According to SCAN, ZnSnP$_{2}$ (space group P$\bar{4}$m2) has a theoretical bandgap energy of 0.80 eV. When ZnSnP2 (chalcopyrite, I-42d) is measured, the band gap is 1.45 eV.
At the r2SCAN meta-GGA level, InGeSbTe$_{3}$ (space group P3m1) (cell parameters taken from InGeGaTe$_{3}$) shows a theoretical bandgap energy of 0.00 eV.
According to PBEsol+D3(BJ), CaAu$_{2}$Sn$_{2}$ (space group I4/mmm) has a theoretical bandgap energy of 0.00 eV.
At the HSEsol level, TiNbRu$_{3}$Ga (space group Amm2) (+1.5% strain applied along the [001] axis) shows a theoretical bandgap energy of 0.00 eV.
At the MS0 level, SnGe3SSe3 (space group R3m) shows a theoretical bandgap energy of 0.32 eV.
At the DFT (PBEsol) level, ordered In$_{0.6}$Al$_{0.2}$Ga$_{0.2}$Sb (space group Cm) shows a theoretical bandgap energy of 0.00 eV.
At the HISS+SOC level, LaPdZnGa$_{2}$ (space group F222) shows a theoretical bandgap energy of 0.00 eV.
At the DFT-LDA level, Cs$_{2}$YbCl$_{4}$ (space group I4/mmm) (4.5 GPa) (remark: 4f levels left out) shows a theoretical bandgap energy of 5.13 eV.
At the DFT (PBEsol) level, Ti$_{2}$WNbC$_{4}$ (space group P4mm) shows a theoretical bandgap energy of 0.00 eV.
According to HSE06 hybrid DFT, Al$_{4}$NAs$_{2}$Sb (space group I$\bar{4}$) has a theoretical bandgap energy of 0.66 eV.
According to HSE12s, ordered W$_{0.5}$Mo$_{0.5}$Te$_{2}$ (space group Cmm2) has a theoretical bandgap energy of 1.26 eV.
At the MS1 level, CsO$_{3}$ (space group P2$_{1}$) (cell parameters taken from RbO$_{3}$) shows a theoretical bandgap energy of 0.00 eV.
According to DFT (PBEsol), ordered Cd$_{0.5}$Hg$_{0.5}$C$_{2}$N$_{2}$Se$_{1.5}$S$_{0.5}$ (space group P1) has a theoretical bandgap energy of 2.40 eV.
According to N12-SX, Sr$_{2}$HfO$_{4}$ (space group Pbam) (-3% equibiaxial strain in (001)) has a theoretical bandgap energy of 5.21 eV.
According to DFT-LDA, AlBN$_{2}$ (space group Pm) (+0.75% equibiaxial strain in (100)) has a theoretical bandgap energy of 1.43 eV.
According to r2SCAN+SOC, YNb$_{2}$Ru$_{3}$ (space group P4/mmm) has a theoretical bandgap energy of 0.00 eV.
According to HSE06 hybrid DFT, AgAlSe2 (space group R-3m) has a theoretical bandgap energy of 1.82 eV. Experimentally, AgAlSe2 (I-42d) has a band gap of 2.7 eV (powder, diffuse reflectance).
According to HSE06 hybrid DFT, SrAgZnGe$_{2}$ (space group I$\bar{4}$m2) has a theoretical bandgap energy of 0.00 eV.
At the AK13 level, SrAgSCl (space group P4/nmm) (+2.4% uniaxial strain along [001], other dimensions held) shows a theoretical bandgap energy of 2.45 eV.
At the HSE06 hybrid DFT level, MgMnO$_{2}$ (space group P4/mmm) (remark: not the ground state) shows a theoretical bandgap energy of 1.63 eV.
At the DD-RSH-CAM level, monoclinic AgCNS (strained +1.5% in shear between [010] and [100]) shows a theoretical bandgap energy of 4.47 eV. When AgCNS (C2/c) is measured, the band gap is 3.4 eV (powder, nanostructure, diffuse reflectance).
According to DFT (PBEsol), Ti$_{2}$Bi (space group I4/mmm) (+3% equibiaxial strain in (100)) has a theoretical bandgap energy of 0.00 eV.
At the LDA (VWN) level, TiHfSSe3 (space group P3m1) (at 0.5 GPa) shows a theoretical bandgap energy of 0.00 eV.
At the HSE06 hybrid DFT level, BaLaAgS$_{3}$ (space group Cmcm) (under uniaxial strain of +3% in the [001] direction, other dimensions fixed) shows a theoretical bandgap energy of 2.70 eV.